Computed values

Pt2Ni (P-3m1, No. 164) by r²SCAN+rVV10 → net spin moment 0.6 μB/atom
ScInGaNiO6 (R3, No. 146) by DFT (PBEsol) → enthalpy of formation -1.9 eV/atom
Pb2MgZnSe4 (Pm, No. 6) by HSE06 hybrid DFT → atomic volume 31 Å3/atom
Sr4AuZn3 (Pmm2, No. 25), -2% isotropic strain within the (001) plane by r²SCAN+D4+SOC → electronic DOS in a window of about ±0.2 eV centered on the Fermi energy 0.716 states/eV per atom
MnNiP (P4/nmm, No. 129) by BEEF-vdW → calculated band-gap energy 0.0 eV
Ti2TaMoRh2 (P4mm, No. 99) by PET-OMat-S (machine-learned potential) → second-order elastic constant C44 39.62 GPa, ν_VRH 0.388, longitudinal acoustic velocity (polycrystalline average) 4.703 km/s, aggregate shear-wave velocity VS 2.016 km/s, θD^el 270.2 K
MgGa2SSe3 (P1, No. 1), -1% uniaxial strain parallel to [001] by HSE06 hybrid DFT → calculated lowest direct bandgap 3.089 eV, energy relative to the unstrained structure 0.426 meV per atom, stress along the uniaxial loading direction (positive for tension) -0.534 GPa
CdF2 (Pnma) by LDA (VWN) → calculated lowest direct bandgap 2.645 eV [expt.: CdF2 (Fm-3m): smallest direct gap = 8.4 eV]
TiMn2Ga (Fm-3m) by r2SCAN meta-GGA (remark: doubtful) → θD^el 403.1 K
TiHfTaSe6 (P3m1, No. 156) by rVV10 → atomic volume 24 Å3/atom
In3Ga5As8 (R3m), R3m order with 25% unlike pairs by r2SCAN meta-GGA → E − E(R3m order, 38% unlike pairs) -0.541 meV per atom
SrHgS2O8 (R-3, No. 148) by WC (remark: doubtful: it includes the strain energy of another functional's geometry) → enthalpy of formation -1.6 eV/atom
Mn3Ge (Pm-3m, No. 221), -3% uniaxial strain parallel to [001] by DFT (PBEsol) → density ρ 8.512 g/cc, mean NN distance 2.522 Å, shortest Mn–neighbor distance in the first coordination shell 2.522 Å, longest Mn–neighbour distance in the first coordination sphere 2.578 Å, mean lateral strain ε_lat 1.460 %
Pt2Ni3CuAl6 (Amm2, No. 38) by WC → electronic DOS in a window of about ±0.4 eV centered on the Fermi energy 0.335 states/eV per atom
CO2-I, 4 GPa by HSE06+D3 (remark: without LO-TO splitting) → ω_max(Γ) 2478 cm-1 [expt.: CO2 (alpha-CO2 (cubic), Pa-3): highest zone-centre phonon = 2344 cm⁻¹ (film, 65 K, infrared transmission spectroscopy)]
CsK2InBr4 (I4/mmm, No. 139) by HSE06 hybrid DFT → calculated lowest direct bandgap 3.466 eV, directional harmonic mean hole mass ⟨1/mh*⟩⁻¹ 0.503 m_0
MnPdP (Pmmn, No. 59), up-down-up-down spin configuration by DFT (PBEsol) → lattice parameter a 3.601 Å, lattice parameter b 3.582 Å, cell length c 5.857 Å, density ρ 8.454 g/cc, mean NN distance 2.255 Å
Al5GaP5As (P1, No. 1) by rev-vdW-DF2 → calculated lowest direct bandgap 1.550 eV
YPd2Al3 (P6/mmm, No. 191) by PET-OMat-S (machine-learned potential) → second-order elastic constant C44 61.10 GPa, ν_VRH 0.278, longitudinal acoustic velocity (polycrystalline average) 5.653 km/s, aggregate shear-wave velocity VS 3.133 km/s, θD^el 398.5 K
TiZrW2C4 (P2/m) by DFT (PBEsol) → enthalpy of formation -0.5 eV/atom
C4H12CuN2O4 (P21/c, No. 14), 2 GPa by r²SCAN+D3(BJ) (remark: doubtful: two programs disagree under rVV10) → conduction-band effective mass 4.34 m_0
CdZn4SeTe4 (Imm2, No. 44) by Stillinger-Weber (force field) → Voigt–Reuss–Hill shear modulus 22.71 GPa, polycrystalline Young's modulus (Hill) 59.80 GPa, ν_VRH 0.317, longitudinal acoustic velocity (polycrystalline average) 3.863 km/s, aggregate shear-wave velocity VS 2.002 km/s, θD^el 219.1 K
MgHg3S4 (R3m, No. 160), +1.6% isotropic strain within the (0001) plane by BLYP+D3(BJ) → atomic volume 26 Å3/atom
Ge2SSe (Pmn21), +0.8% biaxial strain in the (010) plane by rev-vdW-DF2 → directional harmonic mean hole mass ⟨1/mh*⟩⁻¹ 0.341 m_0, energy relative to the unstrained structure 0.717 meV per atom, average of the two in-plane principal stresses (tension taken as positive) 0.750 GPa
MnSe (P-3m1), +2% biaxial strain in the (0001) plane by rev-vdW-DF2 (remark: doubtful: it relaxed to a cell whose proportions differ from the given one's by over 8%) → calculated lowest direct bandgap 0.980 eV [expt.: MnSe (F-43m): band gap = 3.4 eV (film)]
double perovskite Ba2YSbO6 (Fm-3m, No. 225) by DFT (PBEsol) → photon energy at which the absorption coefficient reaches 10 μm⁻¹ 5.026 eV, optical reflectance for 589 nm light 13.50 %, refractive index n (λ = 589 nm) 2.162, k (589 nm) 0.000, refractive index n (λ = 193 nm) 2.521, k (193 nm) 1.161
SnNi2AuIn2 (Cmmm, No. 65) by r2SCAN meta-GGA → density ρ 9.773 g/cc, mean NN distance 2.648 Å, lattice parameter a 5.733 Å, lattice parameter b 8.832 Å, cell length c 4.448 Å, ⟨d⟩ from the Sn site to its 10 NNs 3.004 Å
NiIr2Si2 (P-3m1, No. 164), keeping the RuIr2Si2 lattice by DFT (PBEsol) → electronic DOS in a window of about ±0.2 eV centered on the Fermi energy 0.567 states/eV per atom
Ag3Cl5 (C2/m), +2% uniaxial strain along [010] by HSE06 hybrid DFT → calculated band-gap energy 0.0 eV
Nb2SiSe2 (R-3m, No. 166) by rev-vdW-DF2 → electronic DOS in a window of about ±0.2 eV centered on the Fermi energy 0.448 states/eV per atom
Ru5Rh3 (Im-3m, No. 229) by DFT (PBEsol) → lowest Γ-point phonon frequency excluding acoustic modes (imaginary reported as negative) -231.4 cm-1
MgCd2ZnS4 (P-42m, No. 111) by r2SCAN meta-GGA → calculated lowest direct bandgap 2.264 eV